## TaRuO4 (Cmmm)
DFT (PBE) results
theoretical density: 8.305 g/cm^3
average nearest-neighbor distance: 2.011 Å
lattice constant a: 6.680 Å
lattice parameter b: 6.733 Å
c-axis length: 3.077 Å
mean distance between the tantalum site and the 6 closest atoms: 2.010 Å

## Al2In4P3Sb3 (Cm), +3% biaxial strain in (001), no Poisson relaxation
DFT (r2SCAN) results
remark: doubtful: the gap is so narrow that the bands may be crossed or inverted
calculated energy gap: 0.12 eV

## Ni6PtMn (P4/mmm)
SCAN results
density of states within about 0.2 eV of the Fermi energy: 0.987 states/eV per atom
degree of spin polarisation around EF: -66.61 %
maximum spin magnetic moment on a single atom: 3.739 μ_B

## Sn2ZrPtS4Se4, sheet, +3% uniaxial strain in its plane, at right angles to a shortest lattice vector, other dimensions held
DFT (PBEsol) results
EA: 5.39 eV

## Zr3La2Na2O10 (I4/mmm)
SevenNet-l3i5+D3(BJ) (machine-learned potential) results
formation energy: -3.05 eV per atom

## MgPbS2 (P3m1)
r²SCAN+rVV10 results
effective mass of electrons: 0.51 m_0

## TiNi2MnO6 (R3)
PET-OMat-S (machine-learned potential) results
lowest zone-centre optic mode frequency (negative when imaginary): 180.7 cm⁻¹

## In3BP2As2 (Pmm2)
PET-OMAD-S (machine-learned potential) results
remark: without LO-TO splitting
highest optical phonon frequency at Γ: 575 cm⁻¹

## HfSSe (P3m1)
HSEsol results
calculated energy gap: 1.38 eV

## ordered Ga0.75Al0.25N (Cm), [001] axis strained uniaxially by -3%
HSE06@PBE results
calculated energy gap: 3.69 eV
measured: Ga0.75Al0.25N (alloy, P63mc): band gap 3.95 eV (film, 106 nm, 300 K, spectroscopic ellipsometry)

## AlCl3 (P321)
PBE+D3(BJ) results
calculated direct gap Eg,dir: 2.671 eV

## Pb2LaRbO6 (P4/mmm)
revPBE results
remark: doubtful
density of states within about 0.2 eV of the Fermi energy: 0.057 states/eV per atom

## Ge2HfSnO6 (P4/m)
MACE-MPA-0 (machine-learned potential) results
modulus of rigidity (Hill average): 71.31 GPa
Hill-averaged Young's modulus: 186.0 GPa
elastic modulus C11: 222.8 GPa
elastic modulus C12: 129.4 GPa
elastic modulus C13: 98.13 GPa
elastic modulus C33: 339.6 GPa

## ordered Mg0.5Zn0.5O (P3m1), (0001) biaxial strain, ε = -4.5%
DFT (PBEsol) results
lattice constant a: 3.120 Å
c-axis length: 5.362 Å
theoretical density: 4.469 g/cm^3
average nearest-neighbor distance: 1.941 Å
shortest O nearest-neighbour distance: 1.927 Å
longest O–neighbour distance in the first coordination sphere: 1.960 Å

## ordered Ta0.5Nb0.5C (P-6m2)
PET-OMAD-S (machine-learned potential) results
modulus of rigidity (Hill average): 78.32 GPa
Hill-averaged Young's modulus: 211.9 GPa

## Ge2InSbTe5 (R3m)
r²SCAN+rVV10 results
V/N: 30.0 A^3/atom